DFT results

1. RbCrSe2O6 in P63mc: PBE+U formation energy from the elements -1.73 eV atom⁻¹
2. SiSn in Fm-3m: SCAN (remark: doubtful: it includes the strain energy of another functional's geometry) formation energy from the elements 0.47 eV atom⁻¹
3. CaGa2Al2 in C2/m: PBE formation energy from the elements -0.30 eV atom⁻¹
4. W2Mo2Se3Te5 in P3m1: r2SCAN (remark: doubtful: it includes the strain energy of another functional's geometry) formation energy from the elements -0.34 eV atom⁻¹
5. Ca7Mn4Ga4Sn9 in P4/m: PBE formation energy from the elements -0.33 eV atom⁻¹
6. Ni2PBr in P3m1: PBEsol formation energy from the elements -0.06 eV atom⁻¹
7. Zn3Ag3AsP2 in P-6: PET-OMAD-S (machine-learned potential) formation energy from the elements 0.16 eV atom⁻¹
8. ZnMnSeTe in R-3m: LDA formation energy from the elements -0.09 eV atom⁻¹
9. wurtzite SiGe: PBE formation energy from the elements 0.05 eV atom⁻¹
10. Cu2ClBr in P3m1: PET-OMat-S (machine-learned potential) formation energy from the elements -0.43 eV atom⁻¹
11. MgNiSn2H6 in Amm2: rev-vdW-DF2 formation energy from the elements 0.19 eV atom⁻¹
12. VCo2PdSi2 in P21/m: PBE formation energy from the elements -0.49 eV atom⁻¹
13. Ta2SeS in P-6m2: PET-MAD-S 1.6 (machine-learned potential) formation energy from the elements -0.55 eV atom⁻¹
14. diindium trioxide (In2O3) in Pbcn: MACE-MPA-0 (machine-learned potential) formation energy from the elements -1.70 eV atom⁻¹; vs measured: In2O3 (Ia-3): formation enthalpy -925.8 kJ/mol (298 K, Kubaschewski thermochemical tables)
15. Ru3Ni in P-6m2: r2SCAN formation energy from the elements 0.08 eV atom⁻¹
16. iron monoarsenide (FeAs) in P63/mmc: r2SCAN (remark: doubtful: it includes the strain energy of another functional's geometry) formation energy from the elements 0.03 eV atom⁻¹; vs measured: FeAs (westerveldite, Pnma): formation enthalpy -0.2255 eV/atom (298.15 K)